Calculated properties

crystal  symmetry  case  functional  remark  result  measured
Ba2Cu  Amm2, No. 38  -  LDA  doubtful: it relaxed to a cell whose proportions differ from the given one's by over 8%  cell volume per atom 36.8 Å³ per atom  -
InLaSc  P4/nmm, No. 129  -  vdW-DF-cx  -  calculated E_g 0.00 eV  -
CdMg2S4Zn  R3m, No. 160  -  PET-MAD-S 1.6 (machine-learned potential)  -  cell volume per atom 17.9 Å³ per atom  -
Sn2Sr  I4_1/amd, No. 141  -  SevenNet-0 (machine-learned potential)  -  cell volume per atom 33.9 Å³ per atom  -
AuCu2S4Sb  I-42m, No. 121  +2% [001] uniaxial strain, lateral dimensions fixed  PBEsol  -  min. optical phonon freq. at Γ (imag. as negative) 16.20 cm-1  -
IrMo5NbPt  Pmm2, No. 25  -  HSE06  -  calculated E_g 0.00 eV  -
N2Sr2Zn  C2/m, No. 12  -  PET-OMat-S (machine-learned potential)  -  cell volume per atom 19.5 Å³ per atom  N2Sr2Zn (I4/mmm): volume 19.24 Å³/atom (diffraction)
Pt2Mo-type VNi2  Immm  -  r²SCAN+rVV10  -  cell volume per atom 11.0 Å³ per atom  volume 11.57 Å³/atom (diffraction)
Sc2HfN2  Immm  -  HSE06  without LO-TO splitting  highest-frequency Γ mode without LO–TO splitting 548 cm-1  -
magnesium thioaluminate (MgAl2S4)  R-3m, No. 166  -  GW (G₀W₀@r²SCAN)  -  calculated E_g 3.72 eV  MgAl2S4 (Pnma): band gap 4.33 eV (single crystal, 13 K, optical absorption)
As4B4InN  R3m, No. 160  -  r²SCANh  -  calculated E_g 0.97 eV  -
HfIrNbTi  F-43m, No. 216  -  r²SCAN  -  electron-phonon resistivity at 300 K 21.5 micro-ohm cm  -